At the self-consistent phonons (a learned potential corrected by r2SCAN, on DFT's structure as the potential relaxed it when warm) level, LiGaGeO4 [Imma] (temperature: 300) shows a minimum static SCPH frequency in the supercell at room temperature with a machine-learned potential corrected to r2SCAN of 84 1/cm, a lowest static phonon frequency among unit-cell-doubling modes at room temperature from SCPH using an r²SCAN-corrected interatomic potential of 84 1/cm, a lowest static optical phonon frequency at Γ (SCPH, r²SCAN-corrected potential, 300 K) of 122 1/cm, a static frequency of the softest zone-centre optic mode, when that mode is polar, from SCPH at room temperature using an r²SCAN-corrected interatomic potential of 122 1/cm, a SCPH anharmonicity parameter σ at room temperature with an interatomic potential corrected to the r2SCAN level of 0.22 and an equilibrium volume at room temperature (SCPH, r2SCAN-corrected MLIP) of 9.97 A^3/atom. In experiments on LiGaGeO4 (R-3), the volume is 12.41 Å³/atom (diffraction).

At the r2SCAN+rVV10 level, Zn4TeCl6 [F-43m] shows a pressure derivative of the average refractive index (dn/dP) of 21.21 10⁻³ per GPa, a stress-optical constant C_max of 44.4 per TPa, a maximum acousto-optical figure of merit n⁶p²/(ρv³) for longitudinal sound waves of 15.56 10⁻¹⁵ s³/kg and a highest value of the Brillouin figure n⁷p²/(ρv) of 231.4 10⁻⁹ m² s/kg.

At the GGA-PBEsol level, YCu2Ge2 [I4/mmm] shows a ratio of the largest to the smallest principal resistivity of 1.02, an e-ph-limited resistivity at room temperature, minimised over current direction of 12.37 μΩ·cm and a 300 K nanowire resistivity for a square cross section 8 nm on a side of 31.6 μΩ·cm.

According to r2SCAN+rVV10, MgCd2TeO6 [P21/c] has a heat of formation of -1.73 eV per atom.

At the r2SCAN meta-GGA level, HgI2 [Pnma] shows a me* of 0.25 mₑ. Experiment gives HgI2 (phase not stated) an electron mass of 0.39 m_e (along c, polaron mass, at 5 K or lower, cyclotron resonance).

According to GGA-PBEsol, Cs3PtAu2 [P63/mmc] (wavelength: 1064, thickness: 10) has a b* component in CIE L*a*b* color space of 0.00, a CIELAB chroma of 7, a solar absorptance αs (flat surface) of 64 %, a daylight transmittance at a film thickness of 10 nm of 70 %, an energy width of the hyperbolic regime of 1.57 eV and a polarization contrast in reflectance at 1064 nm of 58 points.

According to r2SCAN+rVV10, TiSn6F16 [C2/c] has a heat of formation of -2.73 eV per atom.

According to DD-r2SCANH with spin-orbit coupling, HgAl2O4 [Fd-3m] has a calculated band gap of 3.80 eV.

According to r2SCAN+rVV10, SrSc2Po4 [P2/c] has a volume of 35.7 A^3/atom.

According to r2SCAN meta-GGA, ZrNi2P2 [I4/mmm] has a volume of 12.9 A^3/atom.

According to r2SCAN meta-GGA, La2(CN2)NCl [Cmmm] has a high-frequency dielectric constant of 4.73, a frequency of the softest optical mode at the Brillouin-zone center of 66 1/cm, a top of the phonon spectrum at Γ with the LO–TO correction applied of 2164 1/cm and a mean polar phonon frequency of 121 1/cm.

According to r2SCAN meta-GGA, Sr2YSbO6 [R-3] has a heat of formation of -2.94 eV per atom.

At the r2SCAN meta-GGA level, KInS2 [C2/c] shows a heat of formation of -1.17 eV per atom.

According to r2SCAN meta-GGA, Bi2Ge3O9 [P63/m] has a volume of 15.0 A^3/atom. Measurements on Bi2Ge3O9 (P63/m) find a volume of 14.86 Å³/atom (diffraction).

According to r2SCAN meta-GGA, 312 MAX phase Hf3SnC2 has a net spin moment of 0.00 Bohr magnetons per atom.

At the r2SCAN+rVV10 with independent particles and HSE06's gap level, RbAuBrCl2 [C2/m] shows an electronic contribution to the relative permittivity at the independent-particle level of 6.71, a polarization-dependent absorption edge shift of 0.57 eV and an absorption coefficient at 589 nm of 45.99 per μm.